Q: What does M06 give for trigonal Sr₂CaO₃ (space group P3̄m1, trigonal)?
A: The calculated direct gap Eg,dir is 5.809 eV.

Task: estimate the HSE06 result for rhombohedral ordered Mg₀.₂Zn₀.₈S₀.₂Se₀.₈ (space group R3m, rhombohedral).
Answer: calculated direct gap Eg,dir 2.518 eV

Task: estimate the HSE06 result for orthorhombic ordered In₀.₇₅Ga₀.₂₅Se (space group Cmcm, orthorhombic).
Answer: calculated direct gap Eg,dir 1.008 eV

Q: What does MN12-SX give for InGa4P3As2 (space group R3m) (+1.5% uniaxial strain along [11-20])?
A: The calculated direct gap Eg,dir is 1.282 eV.

Task: estimate the LDA result for trigonal HfZr₂SiC₄ (space group P3m1, trigonal) (-0.75% (112̄0) biaxial strain).
Answer: calculated direct gap Eg,dir 0.844 eV

Q: What does HSEsol give for tetragonal TiSiC₂ (space group P4̄m2, tetragonal) (under uniaxial strain of -0.5% in the [110] direction)?
A: The calculated direct gap Eg,dir is 1.537 eV.

Task: estimate the GW (G0W0@PBE) result for rhombohedral Ga₂O₃ (space group R3m, rhombohedral).
Answer: calculated direct gap Eg,dir 3.512 eV
Experimentally, Ga2O3 (β, C2/m) has a smallest direct gap of 4.9 eV (ARPES).

Q: What does DD-RSH-CAM give for chalcopyrite AgInTe₂?
A: The calculated direct gap Eg,dir is 1.089 eV.
In experiments on it, the smallest direct gap is 1.12 eV (300 K, absorption).

Q: What does LMBJ give for monoclinic ordered Si₀.₂₅Ge₀.₇₅O₂ (space group C2/m, monoclinic)?
A: The calculated direct gap Eg,dir is 4.424 eV.

Task: estimate the HSE06+D3(BJ) result for orthorhombic Sb₄Se₃ (space group Pnma, orthorhombic) (under 0.5 GPa pressure).
Answer: calculated direct gap Eg,dir 1.772 eV

Task: estimate the r²SCAN0 result for Zn3CdSSe2Te (space group P1) (+1.6% uniaxial strain along [001]).
Answer: calculated direct gap Eg,dir 2.878 eV

Q: What does GW (G0W0@r²SCAN) give for cubic CaPbF₆ (space group Fm3̄m, cubic) (under 8 GPa pressure)?
A: The calculated direct gap Eg,dir is 8.238 eV.

Task: estimate the HSE06 result for rhombohedral PbHfO₃ (space group R3m, rhombohedral) (under 5 GPa pressure).
Answer: calculated direct gap Eg,dir 4.080 eV
When PbHfO3 (perovskite, Pbam) at ambient pressure is measured, the band gap is 3.4 eV (optical measurement).

Q: What does HSE06 give for tetragonal CdSiP₂ (space group I4̄2d, tetragonal) (under uniaxial strain of +3.6% in the [110] direction)?
A: The calculated direct gap Eg,dir is 1.756 eV.
When unstrained CdSiP2 (chalcopyrite, I-42d) is measured, the smallest direct gap is 2.71 eV (90 K, thermoreflectance).

Task: estimate the AM05 result for rhombohedral ordered Mg₀.₈Zn₀.₂O (space group R3̄m, rhombohedral) (under 6 GPa pressure).
Answer: calculated direct gap Eg,dir 3.612 eV

Task: estimate the HSE06 result for wurtzite MgSe (space group P63mc) (+1.5% biaxial strain in the (11-20) plane).
Answer: calculated direct gap Eg,dir 3.539 eV
Experimentally, unstrained MgSe (zincblende, F-43m) has a band gap of 4.0 eV.